DFT results

Task: estimate the DFT-HSE06 result for Al1 As2 Ga2 P1 in I-4m2, tetragonal.
Answer: calculated direct band gap 2.238 eV

Measurements on unstrained As2 Zn1 (P21/c) find a band gap of 0.98 eV (300 K, exciton line in transmission plus binding energy).
Task: estimate the M11 result for As2 Zn1 in I4122, tetragonal (at the lattice parameters of CdAs2).
Answer: calculated direct band gap 5.328 eV

Task: estimate the DFT-HSE06 result for O8 Sc3 Y1 in Cm, monoclinic (under biaxial strain of +1.6% in the (010) plane).
Answer: calculated direct band gap 5.367 eV

Q: What does DFT-HSE06 give for Na2HfWO6 in R-3?
A: The calculated direct band gap is 3.915 eV.

Task: estimate the CAM-B3LYP result for As3 Ga2 In2 P1 in P3m1, trigonal (+3.6% [0001] uniaxial strain).
Answer: calculated direct band gap 2.436 eV, strain-induced change in total energy 14.23 meV atom⁻¹ and uniaxial stress (tension positive) 5.170 GPa

Task: estimate the PBE0@PBE result for Cd1 S3 Zn2 in P3m1, trigonal (+2.4% (11-20) biaxial strain, out-of-plane dimension fixed).
Answer: calculated direct band gap 3.061 eV

Task: estimate the GW (G0W0@r2SCAN) result for Al3 As2 In1 P2 in Pmm2, orthorhombic.
Answer: calculated direct band gap 2.088 eV

Task: estimate the r2SCAN+D4 result for MgCu2SiSeTe3 in Cm.
Answer: calculated direct band gap 1.083 eV

Task: estimate the DFT-PBEsol result for Cd1 Se1 Te1 Zn1 in Pmm2, orthorhombic (under biaxial strain of +1% in the (001) plane).
Answer: calculated direct band gap 0.501 eV

Q: What does DFT-HSE06 give for Cd2 Ga1 Li1 S4 in I-42m, tetragonal (at the lattice parameters of LiZn2GaS4)?
A: The calculated direct band gap is 3.471 eV.

Experiment gives Ca3N2 (α, anti-bixbyite, Ia-3) a band gap of 1.55 eV.
Task: estimate the DFT (LDA) result for Ca3N2 in P63/mmc.
Answer: calculated direct band gap 1.635 eV

Task: estimate the DFT (LDA) result for Cd1 Mg5 O8 Zn2 in P4/mmm, tetragonal (at p = 2.5 GPa).
Answer: calculated direct band gap 2.652 eV

Task: estimate the TASK result for Al1 Cu1 S4 Sn1 in I-4, tetragonal (at the lattice parameters of CuAlSnSe4).
Answer: calculated direct band gap 1.659 eV

Task: estimate the HISS+SOC result for Cu3 S2 Ta1 Te2 in Cmm2, orthorhombic (-1.5% [010] uniaxial strain).
Answer: calculated direct band gap 2.593 eV

Q: What does DFT-HSE06 give for Ga1 O3 Sc1 in R32, rhombohedral?
A: The calculated direct band gap is 5.787 eV.

In experiments on BN (hexagonal (layered), P63/mmc), the smallest direct gap is 6.42 eV (film, 300 K, photocurrent excitation spectroscopy).
Q: What does DFT-HSE06 give for r-BN in R3m (+3% uniaxial strain along [11-20], other dimensions held)?
A: The calculated direct band gap is 5.975 eV.